When ordered Mg0.8Zn0.2O (R-3m, rhombohedral) (uniaxial strain ε = -1% along [0001]) is calculated with DFT-PBEsol, the V/N is 9.4 Å3/atom.
We ran DFT-PBEsol on C (Fd-3m) and found that its V/N is 5.7 Å3/atom. When it is measured, the volume is 5.67 Å³/atom (303 K, diffraction).
We ran DFT-PBEsol on Fe2CoAl (P4/mmm) and found that its V/N is 11.3 Å3/atom.
We ran DFT-PBE on AlInGe (P63/mmc, hexagonal) (at 2 GPa) and found that its V/N is 22.4 Å3/atom.
When VWO4 (Pmma, orthorhombic) (uniaxial strain ε = -0.5% along [100]) is calculated with DFT-PBE, the V/N is 17.4 Å3/atom.
When SnCdO2 (P4mm, tetragonal) (at 1 GPa) is calculated with r2SCAN+rVV10, the V/N is 16.2 Å3/atom.
We ran MACE-MPA-0 (machine-learned potential) on ordered Cd0.25Hg0.75Se0.5Te0.5 (Pm, monoclinic) (-1.2% (001) biaxial strain) and found that its V/N is 33.4 Å3/atom.
We ran DFT-PBE on AlGa2ScSe6 (R3, rhombohedral) and found that its V/N is 22.8 Å3/atom.
When In5BP6 (Cm) is calculated with DFT (LDA), the V/N is 22.0 Å3/atom.
When safflorite (cobalt diarsenide) (Pnnm, orthorhombic) is calculated with DFT-PBE, the V/N is 15.7 Å3/atom. In experiments on CoAs2 (P21/c), the volume is 15.42 Å³/atom (diffraction).
We ran DFT-PBE on WVSc (Imma, orthorhombic) and found that its V/N is 17.7 Å3/atom.
When Co6WTa (P-6m2, hexagonal) is calculated with DFT (LDA), the V/N is 11.1 Å3/atom.